With PBE+U, we obtain for Gd2AuAs3 (Pnma) a formation energy of -0.91 eV per atom. Calculations on La3Pt2Ge2 (Immm) with r2SCAN meta-GGA yield a formation energy of -1.09 eV per atom. Calculations on Pt4NiCuGa2 (P4/mmm) with r2SCAN meta-GGA yield a formation energy of -0.44 eV per atom. With DFT-LDA, we obtain for CuIrSnSe4 (Imma) (remark: doubtful: it includes the strain energy of another functional's geometry) a formation energy of -0.34 eV per atom. Calculations on V12GeAs3 (Fm-3) with vdW-DF3-opt2 yield a formation energy of -0.43 eV per atom. With HSE06 hybrid DFT, we obtain for SnMoSe4 (C2/m) (remark: doubtful: it includes the strain energy of another functional's geometry) a formation energy of -0.29 eV per atom. With TPSS, we obtain for Sr3Mg2Bi4 (C2/m) (remark: doubtful: it includes the strain energy of another functional's geometry) a formation energy of -0.74 eV per atom. Calculations on Sc3BiS2 (Immm) with GGA-PBEsol yield a formation energy of -1.46 eV per atom. With GGA-PBEsol, we obtain for L21 MnCu2Sb a formation energy of 0.25 eV per atom. Calculations on In2AlP2As (I4/mmm) with r2SCAN meta-GGA yield a formation energy of -0.14 eV per atom. Calculations on TaAl2O4 (Imma) with SevenNet-0 (machine-learned potential) yield a formation energy of -2.33 eV per atom. With GGA-PBEsol, we obtain for AuSn5Sb4 (I4/mmm) a formation energy of -0.04 eV per atom. With rVV10, we obtain for SnTiSSe3 (Pm) a formation energy of -0.71 eV per atom. Calculations on Co2NiPd2Al5 (P-1) with r2SCAN meta-GGA yield a formation energy of -0.64 eV per atom. Calculations on MgZr7 (Immm) with GGA-PBEsol yield a formation energy of 0.02 eV per atom. With GGA-PBEsol, we obtain for Pt12Ag3Sn (P4/mmm) a formation energy of -0.07 eV per atom. Calculations on Ba2Ca2SbBiS (I4mm) with vdW-DF (remark: doubtful: it includes the strain energy of another functional's geometry) yield a formation energy of -1.54 eV per atom. With SevenNet-l3i5 (machine-learned potential), we obtain for Zr4SnC2Se (P-6m2) a formation energy of -1.01 eV per atom. Calculations on TaSnSe2 (P6_3/mmc) with r²SCAN+SOC yield a formation energy of -0.68 eV per atom. Calculations on ordered GeS0.2Se0.8 (I4/m) with HSE06 hybrid DFT (remark: doubtful: it includes the strain energy of another functional's geometry) yield a formation energy of -0.13 eV per atom. Calculations on Mn2FePtNi2 (P4mm) with r2SCAN meta-GGA yield a formation energy of -0.30 eV per atom. Calculations on zincblende InSb with DFT-LDA yield a formation energy of -0.09 eV per atom. In the lab, it shows a formation enthalpy of -30.5 kJ/mol, or -0.158 eV/atom. With GGA-PBEsol, we obtain for AgSn2Te3 (Immm) a formation energy of -0.20 eV per atom. With GGA-PBEsol, we obtain for Ru3PtAl4 (Pmmm) a formation energy of -0.80 eV per atom.